Compound	Symmetry	Case	Functional	Remark	Result	measured
rocksalt lead monoselenide	-	(110)-oriented surface, film thickness 4.4 Å	DFT-HSE06	-	calculated direct gap E_g,dir 2.385 eV	bulk PbSe (rocksalt, Fm-3m): smallest direct gap 0.29 eV (300 K, direct)
Hf₃N₅Zr₂	#12	-	DFT-r2SCAN	-	lattice parameter a 5.551 Å; cell parameter along the b axis 3.205 Å; length of lattice vector c 13.32 Å	-
GeSi₄Sn₃	#3	point defect Sb_Sn (next to 2 Si and 2 Sn), site fraction 1/12	DFT-r2SCAN	-	substitution energy E_sub 0.43 eV	-
CdHgS₃Zn	#8	(010)-oriented surface, film thickness 6.1 Å	HSE06@PBE	-	calculated bandgap energy 2.49 eV	-
Ag₂GeS₃	#36	(100)-oriented surface, film thickness 5.8 Å	DFT-PBEsol	-	calculated direct gap E_g,dir 1.550 eV	bulk Ag2GeS3 (Cmc21): smallest direct gap 2.13 eV (powder, UV-vis diffuse reflectance)
GaSb (gallium(III) antimonide)	-	slab cut parallel to the (110) plane, ~13 Å thick, outermost Sb replaced by P	DFT-PBE	-	CBM depth below vacuum 4.49 eV	-
fluorite europous fluoride	-	(111)-oriented surface, film thickness 10.0 Å	DFT-PBEsol	-	calculated bandgap energy 0.00 eV	-
As₂S₃ (arsenious sulfide)	#2	-	PBE+D3(BJ)	-	calculated direct gap E_g,dir 1.777 eV	As2S3 (phase not stated): smallest direct gap 2.8 eV (single crystal, absorption)
CoNi₂Si₆	#164	(112̄0)-oriented surface, film thickness 5.7 Å	DFT-PBE	-	work function 4.95 eV	-
ZnSiP2	P3m1	(11-20) surface, 3.8 Å film	DFT-PBE	-	specific surface energy 0.39 J/m^2	-
TiGeSi	P21/c	(010) surface, 7.3 Å film	DFT-r2SCAN	-	work function 3.97 eV	-
In₅P₃Sb₂	#160	(112̄0)-oriented surface, film thickness 4.3 Å	DFT-PBEsol	-	CBM depth below vacuum 3.71 eV	-
wurtzite InSb	P63mc	(11-20) surface, 9.2 Å film	WC	-	CBM depth below vacuum 3.61 eV	InSb (zincblende, F-43m): electron affinity 4.59 eV (298 K)
Au₂O₃ (gold sesquioxide)	#43	(010)-oriented surface, film thickness 13.0 Å	DFT-PBEsol	doubtful: it includes the strain energy of another functional's geometry	specific surface energy 1.51 J/m^2	-
GeIrPd	#129	(100)-oriented surface, film thickness 3.9 Å	PET-MAD-S 1.6 (machine-learned potential)	-	specific surface energy 1.59 J/m^2	-
Th2Al	I4/mcm	(101) surface, 4.5 Å film	MACE-MPA-0 (machine-learned potential)	-	specific surface energy 1.15 J/m^2	-
Cu₄NaS₄	#164	-	MACE-MPA-0 (machine-learned potential)	-	cell volume per atom 17.4 Å3/atom	-
Pb3SnS4	P4/mmm	neutral S-on-Sn antisite, 32-atom cell, from the pure elements	MACE-MPA-0 (machine-learned potential)	-	defect formation enthalpy ΔH_f 2.54 eV	-
r-boron nitride	#160	2D sheet, 1-layer	HSE06@PBE	-	calculated direct gap E_g,dir 6.130 eV	BN (hexagonal (layered), P63/mmc): smallest direct gap 6.42 eV (film, 300 K, photocurrent excitation spectroscopy)
CdCl₃IRb₂	#71	-	DFT-PBE	-	hole conductivity effective mass (directional harmonic mean) 0.784 m_0	-
LaNd₃O₁₄Zr₄	#166	-	DFT-PBEsol	-	magnetic moment per atom 0.41 μB per atom	-
CIn₂Te	#160	point defect Sb_Te, site fraction 1/7	PET-MAD-S 1.6 (machine-learned potential)	-	substitution energy E_sub 1.07 eV	-
Ga₃InS₄	#6	-	WC	doubtful: it includes the strain energy of another functional's geometry	ΔH_mix relative to InS (Pnnm) and GaS (Pnnm) 9.371 meV/atom	-
C₅Ge₃Si₇Sn	#8	-	DFT-r2SCAN	-	transverse sound velocity v_t of the polycrystalline aggregate 4.314 km/s; elastic Debye temperature θ_D 583.9 K	-
Na2GaAlO4	C2/m	neutral Ga-on-Al antisite, 32-atom cell	PBE0@PBE	-	calculated max. energy gap near E_F 6.195 eV; calculated gap between the highest occupied and lowest unoccupied levels 6.195 eV	-
AlGaInN₅Sc₂	#44	-	DFT-PBEsol	-	ρ 5.824 g/cm^3; avg. NN distance r_NN 2.134 Å; lattice parameter a 3.092 Å; cell parameter along the b axis 4.448 Å; length of lattice vector c 15.40 Å; average distance from Al to its 6 nearest neighbors 2.130 Å	-
Ag₄OS	#215	-	DFT (LDA)	-	cell volume per atom 20.3 Å3/atom	-
Al₄As₃InSb₂	#8	-	PBEsol+D3(BJ)	-	E_form -0.19 eV per atom	-
Ge₄Ni₄Pd₃Si	#42	-	DFT (LDA)	-	average DOS within approximately ±0.4 eV of the Fermi level 0.425 states/eV per atom	-
CdMgO₈Se₂	#12	-	DFT-PBE	-	E_form -1.11 eV per atom	-
GaBSb2	P-4m2	neutral Ga-on-B antisite, 64-atom cell	HSE03	-	calculated gap between the highest occupied and lowest unoccupied levels 0.128 eV	-
Zr2SeTe3	P3m1	neutral Se vacancy, 24-atom cell	DFT (LDA)	-	average DOS within approximately ±0.4 eV of the Fermi level 0.446 states/eV per atom	-